Calculated properties

evGW0@r2SCAN run on Mg₂CuGaS₄ in I4̄2m, Pt incorporated on the Cu sublattice (Pt_Cu), 1 in 5 (remark: doubtful) finished: theoretical max. energy gap near E_F = 1.701 eV
DFT-HSE06 run on beta-Y₂NCl₃ in C2/m, I incorporated on the Cl sublattice (I_Cl) (site 2 of 3), 1 in 18 finished: theoretical max. energy gap near E_F = 3.119 eV, theoretical E_LUMO − E_HOMO = 3.119 eV
DFT-HSE06 run on InGa₄BAs₆ in P4̄m2, Pb incorporated on the In sublattice (Pb_In), 1 in 4 finished: theoretical max. energy gap near E_F = 0.337 eV, theoretical E_LUMO − E_HOMO = 0.000 eV
DFT-HSE06 run on Sr₄GeS₅ in I4 finished: theoretical max. energy gap near E_F = 3.203 eV, theoretical E_LUMO − E_HOMO = 3.203 eV
DFT-HSE06 run on CsKSe₅ in Cm, neutral missing Se atom (v_Se) (site 2 of 3), 28-atom cell finished: theoretical max. energy gap near E_F = 1.661 eV, theoretical E_LUMO − E_HOMO = 1.661 eV
DFT-HSE06 run on Al₇P₅As₂ in R3m, Te incorporated on the As sublattice (Te_As) (site 1 of 2), 1 in 8 finished: theoretical max. energy gap near E_F = 1.917 eV, theoretical E_LUMO − E_HOMO = 0.000 eV
TM run on ferroelectric LiNbO₃, In incorporated on the Li sublattice (In_Li), 1 in 8 (remark: doubtful: the moment doesn't fit the electron count, so bands are partly filled on this k-mesh) finished: theoretical max. energy gap near E_F = 3.087 eV, theoretical E_LUMO − E_HOMO = 0.000 eV [expt.: undoped LiNbO3 (R3c): optical gap = 3.81 eV (optical absorption)]
DFT-HSE06 run on MgZnSSe in P63mc finished: theoretical max. energy gap near E_F = 3.110 eV, theoretical E_LUMO − E_HOMO = 3.110 eV